VCoAs [Pnma, no. 62] by r²SCAN+DMFT at 600 K with a fixed double counting, paramagnetic, with an assumed rate for phonons -> DMFT resistivity at 600 K 171 μΩ-cm
spinel Y₂MgTe₄ by DFT-r2SCAN -> rigidity modulus 15 GPa, Young's modulus 41 GPa
zinc-blende GaP by B3LYP (remark: without LO-TO splitting) -> ω_max(Γ) 348 cm-1 [measured: highest zone-centre phonon 367 cm⁻¹ (zinc blende, Raman spectroscopy)]
Bi₄InSe₇ [P3̄m1, no. 164] by HSE06, intrinsic part, bands filled at 300 K -> spin Hall conductivity σSH from the HSE06 hybrid functional 26 ħ/e S/cm, σSH (HSE06, spin ∥ spin current) 36 ħ/e S/cm